Within PBE+D3(BJ), zirconium chloride [P2/c] (remark: doubtful) is found to have an electron effective mass of 3.22 m₀. Mn$_{3}$CoB$_{4}$ [Pm] was studied in r²SCAN, where its net magnetization equals 0.81 Bohr magnetons per atom. Within GGA-PBEsol, W$_{2}$MoCrN$_{4}$ [P$\bar{3}$m1] (uniaxial ε_[0001] = -3%, ε$_{⊥}$ = 0) (remark: doubtful: the average over energy may be far from the value at the Fermi level itself, and can even change the other way) is found to have an electronic density of states near the Fermi level (within about 0.2 eV) of 0.435 states/eV per atom. WRu2 [P-3m1] was studied in r²SCAN, where its min. optical phonon freq. at Γ (imag. as negative) equals -86.74 1/cm. Within GGA-PBE, HfTi2NbN4 [Pmm2] (at 1.5 GPa) is found to have a calculated E$_{gap}$ of 0.00 eV. HfZrGe$_{2}$O$_{8}$ [I$\bar{4}$m2] was studied in GGA-PBE, where its reciprocal of the direction-averaged inverse hole effective mass equals 2.401 m₀. As measured, TiSi2 (Fddd) at ambient pressure has a volume of 14.14 Å³/atom (diffraction). Within r²SCAN, C54 titanium disilicide (12 GPa) is found to have an average volume per atom of 13.0 Å^3/atom. Within GW (G0W0@PBE), ordered MgS$_{0.5}$Te$_{0.5}$ [P4/mmm] is found to have a calculated direct gap E$_{g}$,dir of 2.246 eV. Within r²SCAN+rVV10, GdFe$_{2}$Si$_{2}$ [I4/mmm] (lattice parameters set to GdRu$_{2}$Si$_{2}$ values) is found to have an electronic density of states near the Fermi level (within about 0.2 eV) of 0.813 states/eV per atom, a spin polarization near E$_{F}$ of -39.75 % and a highest spin magnetic moment among all atomic sites of 6.806 Bohr magnetons. Within r²SCAN+D3(BJ), Zr2P3I3 [Pm] is found to have a theoretical density of 5.087 g/cm3, an average nearest-neighbor distance of 2.634 Å, a length of lattice vector a of 5.939 Å, a unit-cell edge length b of 3.865 Å, a unit-cell parameter c of 9.391 Å and a lattice angle β of the conventional cell of 96.48 deg. PtNi [Pmmn] was studied in EAM (force field), where its average volume per atom equals 12.7 Å^3/atom. In the lab, Nb (Im-3m) shows a volume of 18.56 Å³/atom (diffraction). Within GGA-PBEsol, columbium is found to have an average volume per atom of 17.4 Å^3/atom. Within PET-OMat-S (machine-learned potential), CoNi4Si10 [Immm] (+1.2% biaxial strain in the (001) plane) is found to have an average volume per atom of 13.3 Å^3/atom. Within GGA-PBE, HfTaSi2 [Pmmm] (remark: doubtful: it includes the strain energy of another functional's geometry) is found to have an E$_{f}$ of -0.32 eV atom⁻¹. Within MACE-MPA-0 (machine-learned potential), TaWRu [Amm2] (remark: without LO-TO splitting) is found to have an ω$_{max}$(Γ) of 174 1/cm. In experiments on CeRu4P12 (Im-3), the band gap is 0.09 eV (filled skutterudite, resistivity). Within HSE, skutterudite CeRu4P12 is found to have a calculated direct gap E$_{g}$,dir of 1.480 eV. 3C-carborundum was studied in PBE+D4, where its total energy with respect to the R3m structure equals 0.42 meV/atom. Within HSE, zinc(II) chloride [Ibam] is found to have a calculated E$_{gap}$ of 5.64 eV. Within GGA-PBE, Rb$_{4}$SeS$_{4}$ [P$\bar{4}$3m] is found to have an E$_{f}$ of -0.67 eV atom⁻¹. As measured, unstrained BeO (P63mc) has a volume of 6.90 Å³/atom (diffraction). wurtzite beryllium monoxide ((0001) in-plane biaxial strain of -1%) was studied in GGA-PBE, where its average volume per atom equals 6.9 Å^3/atom. SnBi$_{4}$Te$_{7}$ [P$\bar{3}$m1] ((0001) in-plane biaxial strain of -1.5%) was studied in HSE06@PBE, where its calculated direct gap E$_{g}$,dir equals 0.653 eV. PbCr$_{2}$GeO$_{6}$ [P4mm] was studied in rev-vdW-DF2, where its E$_{f}$ equals -1.66 eV atom⁻¹. In the lab, SnTe (Fm-3m) shows a band gap of 0.18 eV (rock salt). beta-stannous telluride was studied in GGA-PBE (remark: doubtful: the gap is so narrow that the bands may be crossed or inverted), where its calculated direct gap E$_{g}$,dir equals 0.023 eV. Experiment gives Ge (Fd-3m) at ambient pressure a volume of 22.63 Å³/atom (diffraction). germanium (1.5 GPa) was studied in MACE-MPA-0 (machine-learned potential), where its average volume per atom equals 22.9 Å^3/atom.